{"formula": "rock-salt CdS", "sg": "Fm-3m", "case": "neutral Cd interstitial, 32-atom cell, S-rich", "xc": "GGA-PBEsol", "defect formation enthalpy ΔHf [eV]": 3.23}
{"formula": "(010) orthorhombic WGeSi surface", "sg": "Cmmm", "case": "12.0 Å film", "xc": "GGA-PBEsol", "work function [eV]": 4.43}
{"formula": "cubic TiAgZn3P4", "sg": "P-43m", "case": "neutral titanium-site vacancy, 36-atom cell, from the pure elements", "xc": "GGA-PBE", "defect formation enthalpy ΔHf [eV]": 4.41}
{"formula": "IrPtNi2Si4", "sg": "Pm", "case": "neutral Ni vacancy (site 1 of 2), 32-atom cell, from the pure elements", "xc": "r²SCAN", "remark": "doubtful: it includes the strain energy of another functional's geometry", "defect formation enthalpy ΔHf [eV]": 2.08}
{"formula": "bcc Fe", "sg": "Im-3m", "case": "(001) surface, 12.7 Å film", "xc": "GGA-PBE", "electronic DOS in a window of about ±0.2 eV centered on the Fermi energy [states/eV per atom]": 1.119, "spin polarization near the Fermi level [%]": -4.99, "largest on-site spin moment [μ_B]": 2.918}
{"formula": "tetragonal Mg2SnSiN4", "sg": "I-4", "case": "carbon-for-nitrogen substitution, 1 in 20", "xc": "r2SCAN+D3(BJ)-ATM", "remark": "doubtful: it includes the strain energy of another functional's geometry", "substitution energy [eV]": 3.86}
{"formula": "orthorhombic Ta2NbSi6", "sg": "C222", "case": "zirconium-for-niobium substitution, 1 in 4", "xc": "GGA-PBE", "substitution energy [eV]": 0.08}
{"formula": "monoclinic CoNiPd2Ge2Si2", "sg": "Pm", "xc": "GGA-PBE", "volumetric mass density [g/cc]": 7.693, "mean distance to the closest neighbouring atom [Å]": 2.385, "cell length a [Å]": 5.521, "lattice constant b [Å]": 3.403, "c-axis lattice parameter [Å]": 6.111, "lattice parameter β (conventional cell) [degrees]": 90.09}
{"formula": "V3WC4", "sg": "Pm-3m", "xc": "GGA-PBEsol", "electronic DOS in a window of about ±0.4 eV centered on the Fermi energy [states/eV per atom]": 0.543}
{"formula": "hexagonal-diamond germanium", "sg": "P6_3/mmc", "xc": "GGA-PBEsol", "mean atomic volume [Å³ per atom]": 23.5, "measured": "Ge (Fd-3m): volume = 22.63 Å³/atom (diffraction)"}
{"formula": "tetragonal Tl2SbBi", "sg": "P4/mmm", "case": "selenium-for-bismuth substitution, 1 in 8", "xc": "GGA-PBEsol", "cell length a [Å]": 4.657, "c-axis lattice parameter [Å]": 5.328, "average of the 12 shortest interatomic distances from the doping site [Å]": 3.398, "change in cell volume per atom [%]": -1.189}
{"formula": "rhombohedral AsSbI6", "sg": "R3", "case": "2D form, 1 layer", "xc": "PBEsol+D3(BJ)", "hole eff. mass (directional harmonic avg.) [m_0]": 1.162}
{"formula": "(100) tetragonal LaPd2Sb2 surface", "sg": "P4/nmm", "case": "9.3 Å film", "xc": "GGA-PBEsol", "electronic DOS in a window of about ±0.2 eV centered on the Fermi energy [states/eV per atom]": 0.542}
{"formula": "SrCaO2", "sg": "P-6m2", "case": "(11-20) surface, 6.8 Å film", "xc": "PBE+D3(BJ)", "computed VBM–CBM gap [eV]": 0.95}
{"formula": "(110) cubic Mn2IrGe surface", "sg": "F-43m", "case": "6.2 Å film", "xc": "GGA-PBEsol", "electronic DOS in a window of about ±0.2 eV centered on the Fermi energy [states/eV per atom]": 1.048, "spin polarization near the Fermi level [%]": -21.46, "largest on-site spin moment [μ_B]": 3.444}
{"formula": "(110) Heusler Ni2MnIn surface", "case": "8.4 Å film", "xc": "GGA-PBEsol", "surface energy [J/m²]": 1.59}
{"formula": "(11-20) trigonal TaSi2C3 surface", "sg": "P3m1", "case": "9.5 Å film", "xc": "GGA-PBEsol", "work function [eV]": 4.23}
{"formula": "tetragonal TaS4", "sg": "P4/mcc", "xc": "WC", "electronic DOS in a window of about ±0.4 eV centered on the Fermi energy [states/eV per atom]": 0.232}
{"formula": "(010) orthorhombic InGaAlAs3 surface", "sg": "Imm2", "case": "4.1 Å film", "xc": "HSE06@PBE", "CBM depth below vacuum [eV]": 3.53}
{"formula": "rhombohedral Bi3Se4", "sg": "R-3m", "case": "2D form, 1 layer", "xc": "PBE+D3(BJ)", "work function [eV]": 4.51}
{"formula": "PdCuSi2Ge2", "sg": "R3m", "xc": "r2SCAN+rVV10", "mean atomic volume [Å³ per atom]": 16.3}
{"formula": "NaYBi", "sg": "I4/mmm", "case": "(100) surface, 6.7 Å film", "xc": "GGA-PBE", "computed VBM–CBM gap [eV]": 0.00}
{"formula": "LaCo2Ge", "sg": "R-3m", "case": "(11-20) surface, 4.0 Å film", "xc": "r²SCAN", "surface energy [J/m²]": 1.44}
{"formula": "tetragonal LaPd2AsP", "sg": "I4mm", "xc": "r²SCAN", "volumetric mass density [g/cc]": 8.153, "mean distance to the closest neighbouring atom [Å]": 2.579, "mean interatomic distance between arsenic and its 5 nearest neighbouring atoms [Å]": 2.591, "mean interatomic distance between phosphorus and its 5 nearest neighbouring atoms [Å]": 2.428}